According to r2SCAN, HfWN2 in P3m1 has a volume per atom of 10.9 Å³ per atom. At the PET-OMAD-S (machine-learned potential) level, tetragonal AlScO3 in No. 140 (16 GPa) shows a volume per atom of 8.7 Å³ per atom. In experiments on AlScO3 (Pnma) at ambient pressure, the volume is 9.30 Å³/atom (diffraction). According to PET-OMat-S+D3(BJ) (machine-learned potential), hexagonal ordered YIn0.5Ga0.5O3 in No. 187 (uniaxially strained by +2% along [1-100]) has a volume per atom of 13.5 Å³ per atom. At the LDA level, cubic SnMg2 shows a volume per atom of 24.7 Å³ per atom. In the lab, SnMg2 (Fm-3m) shows a volume of 25.73 Å³/atom (diffraction). At the PBE level, cubic Te in No. 221 shows a volume per atom of 32.7 Å³ per atom. Experimentally, Te (P3221) has a volume of 33.77 Å³/atom (diffraction). According to PBEsol, cubic ordered Mg0.5Zn0.5Al2O4 in No. 216 has a volume per atom of 9.5 Å³ per atom. At the CHGNet 0.3.0 (machine-learned potential) level, AlFe2O4 spinel in No. 227 ((111) in-plane biaxial strain of -0.75%) shows a volume per atom of 10.5 Å³ per atom. According to Stillinger-Weber (force field), wurtzite GaN in P63mc (+2% uniaxial strain along [1-100]) has a volume per atom of 11.6 Å³ per atom. As measured, unstrained GaN (P63mc) has a volume of 11.52 Å³/atom (diffraction). At the PBEsol level, tetragonal AlPO4 in No. 113 shows a volume per atom of 8.1 Å³ per atom. Experiment gives AlPO4 (P3121) a volume of 12.86 Å³/atom (diffraction). At the PET-MAD-S 1.6 (machine-learned potential) level, orthorhombic ordered WGe0.6Si1.4 in No. 42 (uniaxially strained by -2% along [100]) shows a volume per atom of 13.6 Å³ per atom. At the r2SCAN level, TiNb2CN2 in P3m1 shows a volume per atom of 10.5 Å³ per atom. At the PBE+U level, orthorhombic NiYCsF6 in No. 74 shows a volume per atom of 18.8 Å³ per atom. At the LDA level, trigonal PbSi5C5Sn in No. 156 shows a volume per atom of 13.2 Å³ per atom. At the PBE+U level, orthorhombic VRbO3 in No. 57 shows a volume per atom of 18.6 Å³ per atom. Measurements on it find a volume of 17.18 Å³/atom (diffraction). At the PBE level, orthorhombic MoIrO5 in No. 38 ((001) in-plane biaxial strain of +1.5%) shows a volume per atom of 13.6 Å³ per atom. At the SevenNet-0 (machine-learned potential) level, Co3Ni2Cu3Al8 in Pmm2 shows a volume per atom of 12.4 Å³ per atom. At the PBEsol level, cubic KTe2O6 in No. 227 shows a volume per atom of 15.4 Å³ per atom. When KTe2O6 (C2/m) is measured, the volume is 14.34 Å³/atom (diffraction). At the SevenNet-0 (machine-learned potential) level, rhombohedral TiW3ZrC5 in No. 160 ((0001) in-plane biaxial strain of -2.4%) shows a volume per atom of 10.8 Å³ per atom. According to PET-OMat-S (machine-learned potential), orthorhombic Cu6Cl5I in No. 65 has a volume per atom of 18.1 Å³ per atom. According to PET-OMAD-S (machine-learned potential), cubic K3Sb (3 GPa) has a volume per atom of 31.4 Å³ per atom. Experimentally, K3Sb (Fm-3m) at ambient pressure has a volume of 38.29 Å³/atom (diffraction). According to RPBE, tetragonal Pd2SrAs2 in No. 139 has a volume per atom of 21.1 Å³ per atom. According to CHGNet 0.3.0 (machine-learned potential), cubic Ti in No. 229 has a volume per atom of 17.5 Å³ per atom. As measured, it has a volume of 17.68 Å³/atom (298 K, diffraction). According to PET-OMat-S (machine-learned potential), tetragonal FePt3 in No. 123 (uniaxially strained by +0.8% along [100]) has a volume per atom of 14.9 Å³ per atom. Measurements on unstrained FePt3 (Pm-3m) find a volume of 14.42 Å³/atom (diffraction). According to PBEsol, monoclinic ordered Mg0.5Zn0.5O in No. 12 has a volume per atom of 9.5 Å³ per atom.